Simulation summary

According to PET-OMat-S (machine-learned potential), Ru4GeSi3 in R3 has a formation energy of -0.51 eV per atom.
According to PBE+D4, In3AlGa2P6 in P31m has a volume of 22.9 Å³ per atom.
At the DFT (LDA) level, SbB₂As₃ in P6̄m2, No. 187 (+2% biaxial strain in the (0001) plane) shows a density of states within about 0.4 eV of the Fermi level of 0.146 states/eV per atom, an energy relative to the unstrained cell of 14.52 meV/atom and a mean in-plane stress, positive in tension of 5.425 GPa.
At the MS2 level, hexagonal BaVSe3 in P63/mmc (spins ferromagnetic) shows a density of states within about 0.2 eV of the Fermi level of 0.475 states/eV per atom, a spin polarisation near the Fermi level of 79.46 % and a largest spin moment on one atom of 1.554 μB.
According to DFT-PBEsol, Mn₅Se₈ in C2/m, No. 12 (remark: doubtful) has a largest spin moment on one atom of 2.660 μB.
According to PET-OMat-S (machine-learned potential), ZrV₆N₇ in R3̄, No. 148 has a volume of 9.4 Å³ per atom.
According to DFT-PBEsol, PdCoGaAl in P4mm, No. 99 has a lattice constant a of 2.881 Å, a lattice constant c of 6.165 Å, a density of 8.507 g/cm³, a mean distance to the nearest neighbour of 2.506 Å, a shortest distance from Ga to its first shell of neighbours of 2.461 Å and a longest distance from Ga to its first shell of neighbours of 2.881 Å.
At the MACE-MPA-0 (machine-learned potential) level, K2SnO2 in Immm shows a formation energy of -1.18 eV per atom.
According to MACE-MPA-0+D3(BJ) (machine-learned potential), SnSi₂CO₈ in C2, No. 5 has a formation energy of -2.08 eV per atom.
According to DFT-PBEsol, TaNbV2O10 in Pm (-1.2% biaxial strain in the (100) plane) has a static dielectric constant of 27.6.
According to DFT-PBE, Ta₃NbC₂N₂ in P3m1, No. 156 (-1% uniaxial strain along [0001]) has a density of states within about 0.2 eV of the Fermi level of 0.597 states/eV per atom, an energy relative to the unstrained cell of 0.922 meV/atom and a uniaxial stress, positive in tension of -2.171 GPa.
According to PET-OMAD-S (machine-learned potential), fcc Ta has a volume of 18.2 Å³ per atom. As measured, Ta (P-421m) has a volume of 18.41 Å³/atom (diffraction).
At the PET-OMAD-S (machine-learned potential) level, Cd₃Bi₂ in Pn3̄m, No. 224 shows a formation energy of 0.22 eV per atom.
According to EAM (force field), hcp Cu in P6₃/mmc, No. 194 (+1% biaxial strain in the (0001) plane) has an energy relative to the unstrained cell of 1.864 meV/atom and a mean in-plane stress, positive in tension of 2.495 GPa.
According to DFT-PBEsol, MgLa₆Al in P4/mmm, No. 123 (+3% uniaxial strain along [001], other dimensions held) has a mean distance to the nearest neighbour of 3.488 Å, a shortest distance from Mg to its first shell of neighbours of 3.501 Å and a longest distance from Mg to its first shell of neighbours of 3.625 Å.
According to WC, La₂PtIn₅Ga₅ in I4̄m2, No. 119 (remark: doubtful: it includes the strain energy of another functional's geometry) has a formation energy of -0.38 eV per atom.
According to DFT-r2SCAN, bcc Fe in Im3̄m, No. 229 has a density of states within about 0.2 eV of the Fermi level of 0.752 states/eV per atom, a mean Fermi velocity of 4.432 10⁵ m/s, a spin polarisation near the Fermi level of -67.53 % and a largest spin moment on one atom of 2.715 μB. When Fe (Im-3m) is measured, the ordered moment is 2.2 μB (for Fe, polarized neutron diffraction).
According to MACE-MPA-0 (machine-learned potential), Sr₂NbTiO₆ in P4/mmm, No. 123 has a lowest optical phonon at the zone centre (negative if imaginary) of -71.27 cm⁻¹.
According to rigid-ion Morse (force field), ZrSi₂O₆ in C222, No. 21 (+3% biaxial strain in the (010) plane) has an energy relative to the unstrained cell of 11.02 meV/atom and a mean in-plane stress, positive in tension of 3.321 GPa.
According to GFN1-xTB (tight binding), SnSi₃Ge₄ in R3m, No. 160 (-1.2% biaxial strain in the (10-10) plane) has a density of states within about 0.2 eV of the Fermi level of 0.050 states/eV per atom, an energy relative to the unstrained cell of 2.853 meV/atom and a mean in-plane stress, positive in tension of -1.545 GPa.
According to PET-OMat-S (machine-learned potential), InBP₂ in P4̄m2, No. 115 has a bulk modulus of 93 GPa.
According to rev-vdW-DF2, Ge₂SbGaTe₅ in P3m1, No. 156 (-0.5% biaxial strain in the (0001) plane) has a lattice constant a of 4.179 Å, a lattice constant c of 16.82 Å, a density of 6.364 g/cm³, a mean distance to the nearest neighbour of 2.924 Å, a shortest distance from Ge to its first shell of neighbours of 2.930 Å and a longest distance from Ge to its first shell of neighbours of 2.997 Å.
According to DFT-PBEsol, Mg₂Mn₃AlS₈ in R3̄m, No. 166 has a magnetic moment of 0.47 μB per atom.
At the PBE+D3 level, Sn₃SiC₄ in P4̄3m, No. 215 shows a hole mass (harmonic mean over directions) of 0.514 m_e.
According to DFT-PBEsol, Pb₂ZrTaO₆ in P4/mmm, No. 123 has a volume of 13.7 Å³ per atom.
According to GLLB-SC, BeBr₂ in Ibam, No. 72 (-3.6% uniaxial strain along [001], other dimensions held) has a theoretical band gap of 8.56 eV.
At the MACE-MPA-0 (machine-learned potential) level, MgCd3O4 in P3m1 shows an elastic constant C44 of 19.75 GPa.
According to DFT-r2SCAN, In2GaP2As in Imm2 has a shear modulus (Hill average) of 38.23 GPa, a Young's modulus (Hill average) of 97.24 GPa, a Poisson's ratio (Hill average) of 0.272, a Vickers hardness (empirical estimate) of 5.773 GPa and a longitudinal speed of sound in a polycrystal of 4.993 km/s.
According to SevenNet-0 (machine-learned potential), Sr2BiTaO6 in Amm2 (-2% biaxial strain in the (010) plane) has a volume of 17.0 Å³ per atom.
According to DFT-PBEsol, Fe₂CoNi in P4/mmm, No. 123 (+1% uniaxial strain along [001]) has a density of states within about 0.2 eV of the Fermi level of 1.199 states/eV per atom, a mean Fermi velocity of 2.285 10⁵ m/s, a spin polarisation near the Fermi level of -76.19 %, a largest spin moment on one atom of 2.667 μB, an energy relative to the unstrained cell of 0.208 meV/atom and a uniaxial stress, positive in tension of 0.661 GPa.
According to HSE06@PBE, InBN₂ in R3m, No. 160 has a theoretical band gap of 1.92 eV.
At the PET-MAD-S 1.6 (machine-learned potential) level, Li₄SrSe₂Cl₂ in P4/mmm, No. 123 shows a lowest optical phonon at the zone centre (negative if imaginary) of 27.24 cm⁻¹.